Calculated properties

At the DFT-PBEsol level, InAlP2 [P-4m2] (+1% biaxial strain in the (001) plane) shows a wavenumber of the lowest-lying optical phonon at the Brillouin zone centre (negative if imaginary) of 59.45 cm-1, an ε_∞ (isotropic average) of 9.670 and an orientationally averaged refractive index in the long-wavelength limit of 3.110. Experiment gives InAlP2 (alloy, F-43m) a refractive index of 2.9251 (film, at 1735.21 nm, spectroscopic ellipsometry at 1.735 µm).
At the DFT-PBEsol level, trigonal MoTa5C3N3 [No. 156] (-1% [11-20] uniaxial strain) shows a lattice parameter a of 2.979 angstrom, a lattice parameter c of 16.44 angstrom, a density of 14.27 g cm⁻³, an average nearest-neighbor distance of 2.176 angstrom, a shortest Ta–neighbor distance in the first coordination shell of 2.167 angstrom and a longest center-to-vertex distance in the Ta coordination polyhedron of 2.245 angstrom.
According to DFT-PBEsol, R8 Si has a Voigt–Reuss–Hill shear modulus of 60.59 GPa, an aggregate Young's modulus Y (VRH) of 147.1 GPa, a single-crystal elastic constant C11 of 178.1 GPa, a single-crystal elastic constant C12 of 48.30 GPa, a single-crystal elastic constant C13 of 44.41 GPa and a single-crystal elastic constant C33 of 144.0 GPa. Experimentally, Si (Fd-3m) has a shear modulus of 63.7 GPa (300 K) and a Young's modulus of 160 GPa (300 K, nominal value).
At the rSCAN level, L10 NiFe ((001) in-plane biaxial strain of +1%) shows a net spin moment of 1.76 μB per atom. When unstrained Fe0.5Ni0.5 (alloy, Fm-3m) is measured, the saturation moment per atom is 1.65 μB (magnetisation).
At the DFT-PBEsol level, a free-standing 2D crystal of NiClI (-1% in-plane biaxial strain) (remark: doubtful) shows a vacuum work function of 5.81 eV.
At the PET-OMat-S (machine-learned potential) level, B20 MnSi [No. 198] (-1.5% (001) biaxial strain, out-of-plane dimension fixed) shows an energy relative to the unstrained structure of 6.606 meV/atom and a mean in-plane stress σ_∥ (positive = tensile) of -6.399 GPa.
At the DFT-PBEsol level, InScO3 [R3m] shows a CBM effective mass of 0.29 m₀.
At the DFT-PBEsol level, TaCo3 [R-3m] shows an electronic density of states near the Fermi level (within about 0.4 eV) of 1.083 states/eV per atom.
At the PBE0 level, rhombohedral ordered Sc0.5Ga0.5N [No. 166] (remark: doubtful: it includes the strain energy of another functional's geometry) shows a ΔE vs. P-3m1 order of -0.090 meV/atom.
At the GFN1-xTB (tight binding) level, GaIn2BN4 [Cm] (at 6 GPa) shows a volume of 12.4 Å³/atom.
At the revTPSS level, zinc-blende CuCl [No. 216] shows a CBM effective mass of 0.22 m₀. Experimentally, it has an electron mass of 0.5 m_e (quoted handbook value).
At the DFT (LDA) level, orthorhombic Zn2PbSeTe2 [No. 44] shows a volume of 31.0 Å³/atom.
According to DFT-PBEsol, TaZrCN [R3m] has a volume of 11.5 Å³/atom.
According to DFT-r2SCAN, CuZr2 [I4/mmm] has a lattice parameter a of 3.217 angstrom, a lattice parameter c of 11.20 angstrom, a density of 7.048 g cm⁻³ and an average nearest-neighbor distance of 2.853 angstrom. As measured, it has a = 3.22, c = 11.183 Å (diffraction).
At the DFT-r2SCAN level, orthorhombic ZrNb3O8 [No. 65] ((010) in-plane biaxial strain of +3.6%) (remark: doubtful) shows an energy relative to the unstrained structure of 43.17 meV/atom.
At the DFT-PBE level, TaW3GeSi7 [Cm] (+4.5% uniaxial strain along [010], other dimensions held) (remark: doubtful: the average over energy may be far from the value at the Fermi level itself, and can even change the other way) shows an electronic density of states near the Fermi level (within about 0.4 eV) of 0.223 states/eV per atom.
At the DFT-PBEsol level, InAlN2 [P3m1] shows a computed E_g (direct) of 0.932 eV. In experiments on Al0.5In0.5N (alloy, wurtzite, P63mc), the optical gap is 2.56 eV (film, sputtered on sapphire, degenerate n-type 10^20-10^21 cm-3, Burstein-Moss shifted).
At the DFT (LDA) level, rhombohedral SnNb3Zr3Sb [No. 146] (remark: doubtful: it includes the strain energy of another functional's geometry) shows an enthalpy of formation of -0.32 eV/atom.
At the DFT (LDA) level, anatase (TiO2) (relaxed from anatase) shows an enthalpy of formation of -3.40 eV/atom. In the lab, TiO2 (I41/amd) shows a formation enthalpy of -938.7 kJ/mol (298 K, NIST-JANAF thermochemical tables).
According to AM05, cubic NiSb [No. 225] has an electronic density of states near the Fermi level (within about 0.2 eV) of 0.662 states/eV per atom and an average Fermi velocity of 8.554 10⁵ m/s.
At the DFT-r2SCAN level, rhombohedral ZnSnSe2 [No. 166] shows an electronic density of states near the Fermi level (within about 0.2 eV) of 0.104 states/eV per atom.
At the DFT (LDA) level, cubic SnAgNi2 [No. 225] (remark: without LO-TO splitting) shows a highest optical phonon frequency at Γ of 215 cm-1.
According to DFT-r2SCAN, BiGe2GaSe5 [P3m1] (remark: doubtful: the gap is so narrow that the bands may be inverted) has a reciprocal of the direction-averaged inverse hole effective mass of 0.356 m₀.
According to DFT-PBEsol, orthorhombic Te3MoO12 [No. 25] (fixed W3MoO12 cell) has an average nearest-neighbor distance of 1.874 angstrom and a ⟨d⟩ from the Te site to its 5 NNs of 1.902 angstrom.
At the LAK level, orthorhombic NbTaSe5 [No. 38] (under an applied pressure of 1.5 GPa) shows a computed band-gap energy of 0.00 eV.
According to rSCAN, monoclinic In4GeO8 [No. 12] (remark: doubtful: it includes the strain energy of another functional's geometry) has an enthalpy of formation of -1.75 eV/atom.
At the revTPSS level, tetragonal AgSr2O4 [No. 139] (remark: doubtful) shows an electronic density of states near the Fermi level (within about 0.2 eV) of 0.116 states/eV per atom.
According to PET-OMAD-S (machine-learned potential), trigonal Al2NP [No. 156] ((11-20) in-plane biaxial strain of +2%) has an energy relative to the unstrained structure of 7.947 meV/atom and a mean in-plane stress σ_∥ (positive = tensile) of 4.108 GPa.
At the PET-OMat-S (machine-learned potential) level, rhombohedral NiCo3Ru [No. 160] shows an enthalpy of formation of 0.11 eV/atom.
At the DFT-PBEsol level, orthorhombic Ni2CoFe [No. 51] ((001) in-plane biaxial strain of -1.6%) shows a net spin moment of 1.34 μB per atom.
According to Tersoff (force field), ZnO (+1.5% [11-20] uniaxial strain) (remark: without LO-TO splitting) has a highest optical phonon frequency at Γ of 689 cm-1. In experiments on unstrained ZnO (P63mc), the highest zone-centre phonon is 551.7 cm⁻¹ (single crystal, 10 K, inelastic neutron scattering).
At the DFT-r2SCAN level, monoclinic InScY2Ba4Se10 [No. 8] shows a CBM effective mass of 0.53 m₀.